Calculated properties

- NbO5As [P4/nmm]: r²SCAN density 4.51 g/cm³, energy above competing phases 6 meV/atom, cohesive energy 5.46 eV/atom
- Al2Ge2O7 [C2/c]: r²SCAN, at 300 K with vibrations volume at 300 K with vibrations by r2SCAN 11.55 Å³ per atom; vs measured: volume 11.39 Å³/atom (diffraction)
- ZnMg3Te4 [P-43m], (110) surface plane: DD-RSH-CAM, as a correction to r²SCAN+rVV10 ionisation energy by DD-RSH-CAM 6.52 eV, electron affinity by DD-RSH-CAM 3.06 eV
- FeSeO4 [Cmcm]: HSE (remark: with a line 69% as strong at 903 cm⁻¹) frequency of the strongest Raman line in HSE06 811 cm⁻¹
- Zn2CdMg2Se5 [Imm2]: r²SCAN formation energy -1.07 eV/atom
- InZr3N2 [P63/mmc], gap: HSE06, wavelength: 193, period: 100, width: 30, height: 150: PBEsol, with independent particles film's refractive index n at 193 nm 1.97, film's extinction coefficient k at 193 nm 2.00
- Ru4MgSi3 [Im-3m]: r²SCAN depth of absorption at 30.4 nm by TDDFT 28.1 nm, depth of absorption at 58.4 nm by TDDFT 7.0 nm, reflectance at 30.4 nm by TDDFT 0.75 %, reflectance at 58.4 nm by TDDFT 25.8 %, depth of absorption at 30.4 nm over that at 58.4 nm 4.0
- Mg2Ge2As3P [C2]: HSE formation energy -0.35 eV/atom
- WSrN3 [P2_1/c]: r²SCAN+rVV10 calculated least direct gap 1.65 eV
- Sb2O9S2 [P4_12_12]: HSE calculated band gap 5.68 eV
- MoB3 [R-3m], (01-12) surface: r²SCAN surface energy 2.77 J/m2
- cubic VSrO3: r²SCAN formation energy -3.04 eV/atom
- AlGa2Fe6 [C2/m]: r²SCAN shear modulus 65 GPa, Young's modulus 170 GPa
- Ag2SiSe3 [Cmc21]: r²SCAN formation energy -0.32 eV/atom
- Cu3TmS3 [R-3]: HSE formation energy -1.05 eV/atom
- orthorhombic Cu2BaS2: HSE volume 19.6 Å³/atom; vs measured: volume 19.67 Å³/atom (diffraction)
- anti-rutile Ti2N: r²SCAN shear modulus 123 GPa, Young's modulus 309 GPa
- In4CdSb4S [R3m]: HSE (remark: without spin-orbit coupling) calculated band gap 0.24 eV
- AlCdSbS [Pca2_1]: HSE calculated band gap 1.86 eV
- Mn3NiLi2O8 [R-3m]: r²SCAN+U (remark: without scattering by spins) lattice thermal conductivity along a at 300 K by the Boltzmann equation in r2SCAN+U 31.71 W/(m K), lattice thermal conductivity along b at 300 K by the Boltzmann equation in r2SCAN+U 31.71 W/(m K), lattice thermal conductivity along c at 300 K by the Boltzmann equation in r2SCAN+U 22.54 W/(m K), lattice thermal conductivity in its best direction at 300 K by the Boltzmann equation in r2SCAN+U 31.71 W/(m K), mean lattice thermal conductivity with one isotope of each element at 300 K by the Boltzmann equation in r2SCAN+U 29.23 W/(m K)
- Ga2MnSe4 [I-4]: r²SCAN+rVV10, with HSE06's ε∞ static dielectric constant 9.0
- Al4As2O9 [Pbam], temperature: 300: HSE lattice thermal conductivity along c at 300 K by the Boltzmann equation in HSE06 20.64 W/(m K)
- ZnTe [F-43m]: QSGW with the vertex band gap by QSGW with the vertex 2.71 eV, least direct gap by QSGW with the vertex 2.71 eV; vs measured: band gap 2.25 eV (cubic, 300 K), band gap 2.39 eV (2 K)
- CsCl-type ZnZr: phonons alone in r²SCAN, at 300 K mean free path of electrons at 300 K in r2SCAN 20.3 nm